- rock-salt MnO (space group Fm-3m): HSE06 hybrid DFT atomic volume 10.8 A^3/atom [experiment: volume = 10.98 Å³/atom (diffraction)]
- hexagonal HfFeP (space group P-62m, no. 189), double counting: fixed, bands: r2scan, kelvin: 600: r2SCAN+DMFT at 600 K with a fixed double counting, paramagnetic gap in the paramagnetic DMFT spectral function 0.0 eV